GaCoRuTi (space group #216), at 8 GPa
functional: LDA
V/N: 12 Å³ per atom

Pd5TiP (space group #123)
functional: r2SCAN
density ρ: 9.710 g/cm^3
average nearest-neighbor distance: 2.529 Å
a: 3.921 Å
length of lattice vector c: 6.794 Å
avg. 1NN shell distance (Pd site): 2.636 Å

ZnCdMg2O4 (space group #166), +3% uniaxial deformation along [0001]
functional: HSE06
computed Eg^dir: 3.204 eV

PdCaO3 (space group #148)
functional: PBEsol
enthalpy of formation: -1.6 eV/atom

Hg2GeSiBi4 (space group #82)
functional: MACE-MPA-0 (machine-learned potential)
V/N: 36 Å³ per atom

ScNaO2 (space group #166), at 12 GPa
functional: PBEsol
a: 3.298 Å
length of lattice vector c: 18.05 Å
density ρ: 2.928 g/cm^3
average nearest-neighbor distance: 1.921 Å
average Na-site bond length (6 nearest neighbors): 2.249 Å

BiAuAs (space group #156)
functional: LDA
V/N: 23 Å³ per atom

NbZr2YO8 (space group #82)
functional: SevenNet-0+D3(BJ) (machine-learned potential)
V/N: 12 Å³ per atom

Hf3Al2B4 (space group R32)
functional: HISS
computed band-gap energy: 0.0 eV

MgZrNi4 (space group F-43m)
functional: EAM (force field)
Voigt–Reuss–Hill shear modulus: 57.67 GPa
E_Hill: 152.6 GPa
C11: 201.8 GPa
C12: 115.2 GPa
C44: 69.82 GPa
Poisson's ratio from the Hill-averaged bulk and shear moduli: 0.323

CdAt2 (space group #137)
functional: LDA
remark: without LO-TO splitting
highest phonon wavenumber at q = 0 (without LO–TO splitting): 160 cm^-1

B2PAs (space group P-4m2), +1.5% shear strain between [100] and [001]
functional: PBEsol
remark: without LO-TO splitting
highest phonon wavenumber at q = 0 (without LO–TO splitting): 765 cm^-1

Sn2PtSe3S3 (space group P1)
functional: r2SCAN
average electron effective mass: 0.47 mₑ

MgLaAg2 (space group R-3m)
functional: MACE-MPA-0 (machine-learned potential)
remark: without LO-TO splitting
highest phonon wavenumber at q = 0 (without LO–TO splitting): 193 cm^-1

1T-TiSe2 (space group #164), +3.6% uniaxial deformation along [11-20]
functional: rVV10
V/N: 23 Å³ per atom
experimental value: unstrained TiSe2 (P-3m1): volume 21.60 Å³/atom (diffraction)

AlGa2BSb4 (space group #156)
functional: WC
near-Fermi-level density of states (DOS, window half-width ≈ 0.2 eV): 0.050 states/eV per atom